First-principles data

As measured, unstrained SnO2 (P42/mnm) has a volume of 11.97 Å³/atom (diffraction). Calculations on tetragonal rutile SnO2 (+1.2% biaxial strain in the (110) plane) with PBEsol yield an atomic volume of 12.4 Å^3/atom.

Calculations on LaYTaNbO8 [P2] (-0.75% biaxial strain in the (001) plane) with CHGNet 0.3.0+D3(BJ) (machine-learned potential) yield an atomic volume of 13.0 Å^3/atom.

With PBEsol, we obtain for Cu3TaSe2S2 [Cmm2] (+1% biaxial strain in the (001) plane) an atomic volume of 21.3 Å^3/atom.

Calculations on LiAuF6 [R-3] (-1.6% biaxial strain in the (0001) plane) with LDA yield an atomic volume of 10.4 Å^3/atom.

Calculations on TiMo [Cmmm] with EAM (force field) (remark: doubtful: it relaxed to a cell whose proportions differ from the given one's by over 8%) yield an atomic volume of 16.5 Å^3/atom.

With PBE+D3(BJ), we obtain for WSSe [P-6m2] (-2% biaxial strain in the (0001) plane) an atomic volume of 18.0 Å^3/atom.

With PBE+D4, we obtain for Cs2NaAgF6 [Fm-3m] an atomic volume of 18.2 Å^3/atom.

With PBEsol, we obtain for HfZrTi2Ge4Si4 [C2] an atomic volume of 15.8 Å^3/atom.

As measured, Pr2CuO4 (I4/mmm) has a volume of 13.69 Å³/atom (diffraction). Calculations on T′-phase Pr2CuO4 with PET-OMat-S (machine-learned potential) yield an atomic volume of 14.2 Å^3/atom.

Calculations on SrZrO2Se [P4/mmm] with PBE yield an atomic volume of 19.4 Å^3/atom.

Measurements on InN (P63mc) find a volume of 15.39 Å³/atom (diffraction). Calculations on cubic InN with GFN1-xTB (tight binding) yield an atomic volume of 17.4 Å^3/atom.

With PBE, we obtain for HfTa3Si4 [Pmm2] (at 7.5 GPa) an atomic volume of 15.8 Å^3/atom.

With PBE, we obtain for Ti2MoNbRu4 [Pmmm] an atomic volume of 15.0 Å^3/atom.

Calculations on ZrTa4W3C8 [R3m] with PET-MAD-S 1.6 (machine-learned potential) yield an atomic volume of 11.0 Å^3/atom.

With revPBE, we obtain for SiSn [Cm] an atomic volume of 22.4 Å^3/atom.

Calculations on Y3Sc4N7 [C2/m] (-1.2% biaxial strain in the (001) plane) with PET-OMat-S+D3(BJ) (machine-learned potential) yield an atomic volume of 12.4 Å^3/atom.

Calculations on ZnTaSbO6 [F-43m] with LDA+U yield an atomic volume of 12.9 Å^3/atom.

With PBEsol, we obtain for InAuO [P4/mmm] an atomic volume of 17.1 Å^3/atom.

As measured, unstrained Al (Fm-3m) has a volume of 16.41 Å³/atom (diffraction). With PBEsol+D3(BJ), we obtain for fcc Al (+2% biaxial strain in the (001) plane) an atomic volume of 16.0 Å^3/atom.

Calculations on Fe2Co3Ni3 [P-4m2] (-0.5% biaxial strain in the (001) plane) with PET-OMat-S (machine-learned potential) yield an atomic volume of 11.0 Å^3/atom.

With PBEsol, we obtain for HfWO4 [Pc] (at 4 GPa) an atomic volume of 10.6 Å^3/atom.

In the lab, unstrained IrSb3 (Im-3) shows a volume of 24.73 Å³/atom (diffraction). With SevenNet-0 (machine-learned potential), we obtain for skutterudite IrSb3 (-2.4% uniaxial strain along [111]) an atomic volume of 25.8 Å^3/atom.

In experiments on ZrAl3 (I4/mmm) at ambient pressure, the volume is 17.26 Å³/atom (diffraction). Calculations on D023 ZrAl3 [I4/mmm] (at 6 GPa) with EAM (force field) yield an atomic volume of 17.2 Å^3/atom.

With SevenNet-l3i5 (machine-learned potential), we obtain for ScCu2AlO4 [C2/m] an atomic volume of 11.6 Å^3/atom.

With PBE+D3, we obtain for Al2NP [P3m1] (at 15 GPa) an atomic volume of 13.5 Å^3/atom.

With PBEsol, we obtain for Ga3Al3N5P [P3m1] an atomic volume of 12.2 Å^3/atom.

Measurements on NiCu2Zn (P4/mmm) at ambient pressure find a volume of 12.01 Å³/atom (diffraction). With PBEsol, we obtain for NiCu2Zn [P4/mmm] (at 1.5 GPa) an atomic volume of 11.3 Å^3/atom.

Calculations on ZrTi4N5 [R-3m] (+2% uniaxial strain along [0001]) with PET-OMat-S (machine-learned potential) yield an atomic volume of 10.2 Å^3/atom.

With WC, we obtain for Zn5Ga [P-6m2] (-4.5% uniaxial strain along [1-100]) an atomic volume of 14.1 Å^3/atom.

With PBE, we obtain for Co2NiSi6 [Immm] (at 5 GPa) an atomic volume of 12.6 Å^3/atom.

Experiment gives FeS2 (Pnnm) a volume of 13.61 Å³/atom (diffraction). Calculations on marcasite FeS2 [Pnnm] with PET-MAD-S 1.6+D3(BJ) (machine-learned potential) yield an atomic volume of 13.3 Å^3/atom.

In experiments on PbS (Fm-3m), the volume is 26.15 Å³/atom (diffraction). Calculations on galena (PbS) [Fm-3m] with rVV10 yield an atomic volume of 27.4 Å^3/atom.